{"formula": "ZrNb₃CN₃", "sg": "P3m1, trigonal", "xc": "HSE06", "electronic density of states near the Fermi level (within about 0.4 eV) [states/eV per atom]": 0.308}
{"formula": "SiGe3C4", "sg": "Amm2", "xc": "PET-OMat-S (machine-learned potential)", "isotropic shear modulus μ (Hill approximation) [GPa]": 125.7, "Young's modulus (Voigt–Reuss–Hill average) [GPa]": 299.8, "enthalpy of mixing ΔH_mix from the P42/mnm end members SiC and GeC [meV/atom]": 10.43, "polycrystalline Poisson's ratio ν (Hill average)": 0.192, "calculated Vickers hardness (empirical relation) [GPa]": 18.98, "isotropic aggregate VP [km s⁻¹]": 8.159}
{"formula": "FePtPdNi(11-20)", "sg": "R3m, rhombohedral", "case": "6.7 Å film", "xc": "PBEsol", "net magnetic moment μ [μ_B/atom]": 1.1}
{"formula": "Na2TlPS4", "sg": "I-42m", "case": "(100) surface, 14.1 Å film", "xc": "r2SCAN+rVV10", "CBM depth below vacuum [eV]": 3.2}
{"formula": "ScNb₂B₆", "sg": "P6/mmm, hexagonal", "xc": "PBEsol", "computed VBM–CBM gap [eV]": 0.0}
{"formula": "MgCu₂SiS₂Se₂(110)", "sg": "Fmm2, orthorhombic", "case": "11.0 Å film", "xc": "PET-OMat-S (machine-learned potential)", "surface energy per unit area [J/m2]": 0.6}
{"formula": "Nb₃Au₂", "sg": "I4/mmm, tetragonal", "case": "point defect Pb_Au, 1 in 10", "xc": "HSE06", "remark": "doubtful: it includes the strain energy of another functional's geometry", "energy of substitution [eV]": 1.0}
{"formula": "Mo2Se3Te", "sg": "C2/m", "case": "sheet, 1 layer", "xc": "r2SCAN+D3(BJ)", "electron effective mass m* [m0]": 0.59}
{"formula": "Sc₄SbTe₃", "sg": "Cmmm, orthorhombic", "case": "point defect As_Sb, 1 in 4", "xc": "HSE06", "remark": "doubtful: it includes the strain energy of another functional's geometry", "energy of substitution [eV]": -1.3}
{"formula": "Hf₄Te₃SeH₄I₄", "sg": "R3m, rhombohedral", "xc": "vdW-DF", "remark": "doubtful: it includes the strain energy of another functional's geometry", "enthalpy of mixing ΔH_mix from the R3m end members HfTeHI and HfSeHI [meV/atom]": 0.674}
{"formula": "CaSnS₂", "sg": "P4/nmm, tetragonal", "xc": "r2SCAN", "formation energy per atom [eV atom⁻¹]": -1.4}
{"formula": "CuPN₂", "sg": "I-42d, tetragonal", "case": "point defect Pt_P, 10% Pt", "xc": "HISS", "remark": "doubtful: the cell isn't fully relaxed", "computed widest DOS gap near the Fermi level EF [eV]": 1.952, "computed HOMO-LUMO energy gap ΔEHL [eV]": 1.344, "total magnetization of the cell [μ_B]": 1, "max. atomic spin moment ms [μ_B]": 0.553}
{"formula": "GaB5N6", "sg": "P-62m", "xc": "LAK", "remark": "doubtful: it includes the strain energy of another functional's geometry", "enthalpy of mixing ΔH_mix from the P-6m2 end members BN and GaN [meV/atom]": 168.3}
{"formula": "PrFe₄As₁₂", "sg": "Im-3, cubic", "case": "neutral point defect Feᵢ, 34-atom cell", "xc": "PBEsol", "remark": "doubtful", "total magnetization of the cell [μ_B]": 2.196, "max. atomic spin moment ms [μ_B]": 2.005}
{"formula": "ε-Fe₃Ge", "xc": "PBEsol", "electronic density of states near the Fermi level (within about 0.4 eV) [states/eV per atom]": 0.862, "spin polarization ratio near the Fermi energy [%]": -22.09, "max. atomic spin moment ms [μ_B]": 2.109, "experiment": "ordered moment 2 μB (hexagonal kagome, Mn3Sn type, for Fe)"}
{"formula": "Ni₂SeTe₂(001)", "sg": "P-1, triclinic", "case": "19.9 Å film", "xc": "SevenNet-0 (machine-learned potential)", "surface energy per unit area [J/m2]": 0.1}